Simulation summary

When InO7ScSi2 [C2, monoclinic] (-1% isotropic strain within the (010) plane) is calculated with DFT-PBEsol, the volume per atom is 11.7 A^3/atom.
We ran optB86b-vdW on GaMnPt [P63/mmc, hexagonal] (-0.8% isotropic strain within the (0001) plane) and found that its volume per atom is 14.4 A^3/atom. Measurements on unstrained GaMnPt (P63/mmc) find a volume of 15.08 Å³/atom (diffraction).
We ran optB88-vdW on TiPtS2Se2 [P3m1] (on the lattice of SnPtS2Se2) and found that its calculated band gap is 0.16 eV.
We ran DFT-PBE on InGaP2 [P3m1] (-1% uniaxial strain along [1-100]) and found that its average lateral strain is 0.242 %.
We ran DFT (r2SCAN) on CaTaPd4P4 [C2/m] and found that its DOS within ~0.2 eV of E_F is 0.222 states/eV per atom.
We ran AM05 on boron phosphide [P-6m2, hexagonal] (initial space group P-6m2) (remark: doubtful: it includes the strain energy of another functional's geometry) and found that its ΔE_f is 0.03 eV atom⁻¹. In the lab, BP (cubic, F-43m) shows a formation enthalpy of -29 kcal/mol (295 K, from violet phosphorus).
When ordered ZnSe0.875Te0.125 [R3m, rhombohedral] is calculated with Stillinger-Weber (force field), the lowest optical-branch frequency at the BZ center (negative for an imaginary mode) is 25.83 1/cm.
When ordered W0.625Mo0.375 [R32, rhombohedral] is calculated with AM05 (remark: doubtful), the DOS within ~0.2 eV of E_F is 0.457 states/eV per atom.
We ran mBJ on GeO7Sc2Si [Cm, monoclinic] and found that its calculated smallest direct gap is 5.965 eV.
When Ca2RuO4 [Cmce] is calculated with DFT (LDA) (remark: doubtful), the volume per atom is 11.8 A^3/atom. Experimentally, Ca2RuO4 (Pbca) has a volume of 12.69 Å³/atom (diffraction).
When Ag5In3O4 [Cm, monoclinic] is calculated with hybrid DFT (HSE06) (remark: doubtful: the step to a band edge, which was taken from another method's bands, may not hold here), the calculated band gap is 0.45 eV.
When BaO2Pb [R-3m, rhombohedral] is calculated with r2SCAN+rVV10, the volume per atom is 23.7 A^3/atom.
We ran DFT-PBEsol on BST50 [R3m, rhombohedral] (+2% isotropic strain within the (0001) plane) and found that its ε_⊥ (normal to the (0001) plane) is -0.726 %.
We ran DFT (LDA) on C3Hf2Zr [I4/mmm, tetragonal] and found that its DOS within ~0.2 eV of E_F is 0.141 states/eV per atom.
When 21R-SiC [R3m] (-0.5% uniaxial strain along [0001]) is calculated with DFT-PBEsol, the average lateral strain is 0.049 %.
We ran DFT (LDA) on a sheet of ZrSn3S8 and found that its electron affinity χ is 6.19 eV.
When titanium dioxide-II [Pbcn, orthorhombic] (+1% strain applied along the [010] axis) is calculated with DFT-PBEsol, the distance from O to its farthest first-shell neighbor is 2.095 Å and the average lateral strain is -0.306 %.
When CNNbW [Pmma, orthorhombic] is calculated with PET-OMAD-S (machine-learned potential), the volume per atom is 10.4 A^3/atom.
We ran DFT-PBEsol on ClMn2P [P3m1, trigonal] (remark: not the ground state) and found that its a is 3.159 Å, its c is 7.471 Å, its volumetric mass density is 4.533 g/cc and its ⟨d_NN⟩ is 2.251 Å.
When Cl2CsITi [P4/mmm, tetragonal] is calculated with DFT-PBEsol, the a is 5.070 Å, the c is 5.686 Å, the volumetric mass density is 4.300 g/cc, the ⟨d_NN⟩ is 2.807 Å, the d_min(Ti–first shell) is 2.535 Å and the distance from Ti to its farthest first-shell neighbor is 2.843 Å.
When VHf2NbO8 [Cmm2] is calculated with DFT (r2SCAN), the volume per atom is 11.8 A^3/atom.
We ran DFT-PBEsol on ordered Hf0.5Zr0.5Si [P21/m, monoclinic] and found that its volumetric mass density is 7.968 g/cc and its ⟨d_NN⟩ is 2.578 Å.
We ran hybrid DFT (HSE06) on sphalerite zinc telluride and found that its calculated smallest direct gap is 1.736 eV. In experiments on ZnTe (F-43m), the band gap is 2.26 eV.
We ran AM05+SOC on C15 Bi2Rb (remark: doubtful: it includes the strain energy of another functional's geometry) and found that its ΔE_f is -0.32 eV atom⁻¹.
When Bi2Sb2Se3Te3 [Pm, monoclinic] (-0.5% isotropic strain within the (001) plane) is calculated with PET-MAD-S 1.6+D3(BJ) (machine-learned potential), the volume per atom is 30.8 A^3/atom.
We ran DFT-PBEsol on SnCdGe2As4 [Cm] and found that its ΔE_f is 0.18 eV atom⁻¹.
We ran PET-MAD-S 1.6 (machine-learned potential) on C15 TaV2 and found that its volume per atom is 14.9 A^3/atom. In the lab, it shows a volume of 15.29 Å³/atom (diffraction).
When a nanosheet of As2Br2HfTi (both in-plane lattice constants changed by +1%) is calculated with PBE+U, the calculated band gap is 1.45 eV.
When Al2O5Zr [Cmcm, orthorhombic] is calculated with DFT-PBEsol, the ΔE_f is -3.20 eV atom⁻¹.
We ran GFN1-xTB (tight binding) on Sn2Si3Ge5 [R3m] (-0.75% uniaxial strain along [0001]) and found that its energy difference ΔE with respect to the unstrained lattice is 0.450 meV per atom and its uniaxial stress (tension positive) is -0.779 GPa.
We ran SevenNet-l3i5 (machine-learned potential) on MnSnO3 [R3c] (-2% biaxial strain in the (0001) plane) and found that its volume per atom is 12.1 A^3/atom. In experiments on unstrained MnSnO3 (R-3), the volume is 12.02 Å³/atom (diffraction).
We ran DFT-PBEsol on C3MoNb5P3 [P3m1, trigonal] (remark: doubtful: it includes the strain energy of another functional's geometry) and found that its ΔE_f is -0.59 eV atom⁻¹.